GGA-PBEsol run on Nb3Sb (Pm-3n), -2.4% uniaxial strain along [001] (remark: doubtful) finished: density of states within about 0.2 eV of the Fermi level = 0.472 states/eV per atom
GGA-PBE run on AlB2-type VB2 (#191), +1.5% axial strain in the [11-20] direction finished: density of states within about 0.2 eV of the Fermi level = 0.395 states/eV per atom, mean Fermi velocity = 4.989 10⁵ m/s
GGA-PBEsol run on hexagonal TiC2 (#191), cell parameters taken from TiB2 finished: density of states within about 0.2 eV of the Fermi level = 0.402 states/eV per atom, mean Fermi velocity = 6.586 10⁵ m/s
GGA-PBEsol run on gamma-TiAl (#123), under 4 GPa finished: density of states within about 0.2 eV of the Fermi level = 0.887 states/eV per atom, mean Fermi velocity = 3.742 10⁵ m/s, Drude plasma energy (mean over directions) = 5.041 eV, Drude plasma energy (in the basal plane) = 5.209 eV, Drude plasma energy (along c) = 4.688 eV, resistivity times mean free path, ρλ (mean over directions) = 8.391 10⁻¹⁶ Ω m²
GGA-PBE run on fluorite-type LuH2 (#225) finished: density of states within about 0.2 eV of the Fermi level = 0.193 states/eV per atom, mean Fermi velocity = 7.219 10⁵ m/s
LDA+SOC run on tetragonal Ta3TiC4 (#123) finished: density of states within about 0.2 eV of the Fermi level = 0.331 states/eV per atom
GGA-PBE run on cubic Ag (#225), +0.75% (001) biaxial strain finished: density of states within about 0.2 eV of the Fermi level = 0.276 states/eV per atom, mean Fermi velocity = 13.92 10⁵ m/s, Drude plasma energy (mean over directions) = 8.964 eV, Drude plasma energy (in the basal plane) = 8.967 eV, Drude plasma energy (along c) = 8.957 eV, resistivity times mean free path, ρλ (mean over directions) = 8.691 10⁻¹⁶ Ω m²; vs measured: unstrained Ag (Fm-3m): plasma energy = 9.2 eV (Drude plasma energy), plasma energy = 9.2 eV (Drude fit with constant interband permittivity), plasma energy = 9.1 eV (Drude, interband term separate)
DFT-LDA run on Ag2InSn (P4/mmm) finished: density of states within about 0.2 eV of the Fermi level = 0.324 states/eV per atom, mean Fermi velocity = 11.60 10⁵ m/s
GGA-PBEsol run on LaZn5 (P6/mmm) finished: density of states within about 0.2 eV of the Fermi level = 0.388 states/eV per atom, Drude plasma energy (mean over directions) = 4.152 eV, Drude plasma energy (in the basal plane) = 3.819 eV, Drude plasma energy (along c) = 4.747 eV, resistivity times mean free path, ρλ (mean over directions) = 16.84 10⁻¹⁶ Ω m², resistivity times mean free path, ρλ (in the basal plane) = 20.19 10⁻¹⁶ Ω m²
DFT-LDA run on hexagonal W2BSi (#187) finished: density of states within about 0.2 eV of the Fermi level = 0.594 states/eV per atom, mean Fermi velocity = 3.839 10⁵ m/s
GGA-PBEsol run on ScPd2Sn (Fm-3m), on the lattice of YPd2Sn finished: density of states within about 0.2 eV of the Fermi level = 0.520 states/eV per atom, mean Fermi velocity = 4.915 10⁵ m/s, shear modulus (Hill average) = 24.14 GPa, Young's modulus (Hill average) = 66.37 GPa, elastic constant C11 = 102.2 GPa, elastic constant C12 = 81.27 GPa
optB88-vdW run on fcc Ir finished: density of states within about 0.2 eV of the Fermi level = 0.968 states/eV per atom, mean Fermi velocity = 7.686 10⁵ m/s, Drude plasma energy (mean over directions) = 10.43 eV, resistivity times mean free path, ρλ (mean over directions) = 3.733 10⁻¹⁶ Ω m²; vs measured: Ir (Fm-3m): product of resistivity and mean free path = 3.8 10⁻¹⁶ Ω m² (film, 295 K, by Fuchs' model, Fuchs-Sondheimer fit of resistivity against thickness)
GGA-PBEsol run on perovskite-type ScRh3B finished: density of states within about 0.2 eV of the Fermi level = 0.627 states/eV per atom, shear modulus (Hill average) = 109.2 GPa, Young's modulus (Hill average) = 280.9 GPa, elastic constant C11 = 434.2 GPa, elastic constant C12 = 110.8 GPa, elastic constant C44 = 83.62 GPa
GGA-PBEsol run on tetragonal MoIrCo2 (#123), cell parameters taken from TaIrCo2 finished: density of states within about 0.2 eV of the Fermi level = 0.888 states/eV per atom, mean Fermi velocity = 2.814 10⁵ m/s, spin polarisation near the Fermi level = 8.31 %, largest spin moment on one atom = 0.426 μB
DFT-LDA run on Cu3Au-type ScPt3 finished: density of states within about 0.2 eV of the Fermi level = 0.660 states/eV per atom, mean Fermi velocity = 4.038 10⁵ m/s
DFT-LDA run on Pd (Fm-3m) finished: density of states within about 0.2 eV of the Fermi level = 2.071 states/eV per atom, mean Fermi velocity = 2.995 10⁵ m/s, shear modulus (Hill average) = 55.40 GPa, Young's modulus (Hill average) = 153.8 GPa, elastic constant C11 = 268.6 GPa, elastic constant C12 = 209.9 GPa; vs measured: shear modulus = 44 GPa (ultrasonic pulse-echo overlap), Young's modulus = 117 GPa (99.5% purity), C11 = 227.1 GPa (single crystal, 300 K), C12 = 176.1 GPa (fcc)
r2SCAN meta-GGA run on tetragonal ordered Hf0.25Zr0.75N (#123) finished: density of states within about 0.2 eV of the Fermi level = 0.306 states/eV per atom, shear modulus (Hill average) = 160.3 GPa, Young's modulus (Hill average) = 400.9 GPa, elastic constant C11 = 469.7 GPa, elastic constant C12 = 204.7 GPa, elastic constant C13 = 124.1 GPa
DFT-LDA run on CsCl-type RuSi (Pm-3m) (remark: doubtful) finished: density of states within about 0.2 eV of the Fermi level = 0.133 states/eV per atom
WC run on tetragonal LaFe2P2 (#139) finished: density of states within about 0.2 eV of the Fermi level = 0.698 states/eV per atom
GGA-PBE run on rocksalt ScSe (#225) finished: density of states within about 0.2 eV of the Fermi level = 0.638 states/eV per atom, mean Fermi velocity = 6.305 10⁵ m/s
PW91 run on hcp Y (P63/mmc), at 1 GPa finished: density of states within about 0.2 eV of the Fermi level = 1.932 states/eV per atom, mean Fermi velocity = 2.585 10⁵ m/s
GGA-PBEsol run on cubic LaB6 (#221), -2.4% (001) biaxial strain finished: density of states within about 0.2 eV of the Fermi level = 0.123 states/eV per atom, energy relative to the unstrained cell = 19.47 meV/atom, mean in-plane stress, positive in tension = -13.65 GPa
r2SCAN meta-GGA run on cubic ScPd3 (#221), cell parameters taken from YPd3 finished: density of states within about 0.2 eV of the Fermi level = 0.652 states/eV per atom, mean Fermi velocity = 3.801 10⁵ m/s
r2SCAN meta-GGA run on α-Pt2Si, under 8 GPa finished: density of states within about 0.2 eV of the Fermi level = 0.235 states/eV per atom, mean Fermi velocity = 11.03 10⁵ m/s, Drude plasma energy (mean over directions) = 7.483 eV, Drude plasma energy (in the basal plane) = 6.254 eV, Drude plasma energy (along c) = 9.474 eV, resistivity times mean free path, ρλ (mean over directions) = 10.67 10⁻¹⁶ Ω m²